Simulation summary

AlGaAu2O4 [Pmma, No. 51] was studied in r2SCAN (remark: without LO-TO splitting), where its highest zone-center phonon equals 729 cm-1. Ga2MgSe2Te2 [C2, No. 5] was studied in BEEF-vdW, where its electron effective mass equals 0.17 m_e. SnPd5 [C2/m, No. 12] was studied in AM05, where its density of states within about 0.2 eV of the Fermi level equals 0.733 states/eV per atom. SnAuAg4 [C2, No. 5] was studied in HSE06, where its lowest optical phonon at the zone centre (negative if imaginary) equals 56.74 cm⁻¹. Within PBEsol, Pd2Ta [Immm, No. 71] ((001) in-plane biaxial strain of +3.6%) is found to have a volume of 16 Å³/atom. In the lab, unstrained Pd2Ta (Immm) shows a volume of 15.36 Å³/atom (diffraction). γ-InSe (+2.25% shear deformation between [1-100] and [11-20]) was studied in vdW-DF2, where its energy relative to the unstrained cell equals 0.938 meV/atom and its shear stress equals 0.392 GPa. PtNaPS4 [I4/mcm, No. 140] (external pressure of 1.5 GPa) was studied in B1WC, where its calculated smallest direct gap equals 2.783 eV. Zn3Se2Te [Imm2, No. 44] was studied in MN15-L, where its calculated smallest direct gap equals 1.769 eV. Within LAK, TaRuNiCu [Pmmm] is found to have a density of states within about 0.2 eV of the Fermi level of 0.234 states/eV per atom and a mean Fermi velocity of 3.758 10⁵ m/s. Bi2O2Se [I4/mmm, No. 139] was studied in HISS, where its volume equals 18 Å³/atom. Experimentally, Bi2O2Se (I4/mmm) has a volume of 18.49 Å³/atom (diffraction). SrNbSbO6 [Cm] was studied in optB86b-vdW (remark: doubtful), where its hole mass (harmonic mean over directions) equals 3.692 m_e. Within rVV10, S [P3221, No. 154] (under uniaxial strain of +0.75% in the [0001] direction) (remark: doubtful: it relaxed to a cell whose proportions differ from the given one's by over 8%) is found to have a lowest optical phonon at the zone centre (negative if imaginary) of 14.99 cm⁻¹.